Simulation summary

DFT-r2SCAN predicts that Na₄ZnSb₂ (R3̄m, no. 166) has an average volume per atom of 32 Å^3/atom.

DFT (LDA) gives NaBrF2 (P63/mmc) an average volume per atom of 17 Å^3/atom.

PET-MAD-S 1.6 (machine-learned potential) predicts that Al₃AsTe₂ (C2/m, no. 12) has an average volume per atom of 22 Å^3/atom.

AM05 predicts that TlMgBiBr₆ (P312, no. 149) has an average volume per atom of 35 Å^3/atom.

HSEsol+SOC predicts that TiVZn4 (P4/mmm) has an average volume per atom of 14 Å^3/atom.

DFT-PBEsol gives MnS (Cmc21) an average volume per atom of 19 Å^3/atom. Measurements on MnS (F-43m) find a volume of 21.95 Å³/atom (diffraction).

DFT-PBEsol predicts that ScTi₂Al₄ (I4/mmm, no. 139) has an average volume per atom of 17 Å^3/atom.

TM predicts that PdGa (P2₁3, no. 198) has an average volume per atom of 15 Å^3/atom. When it is measured, the volume is 14.68 Å³/atom (295 K, diffraction).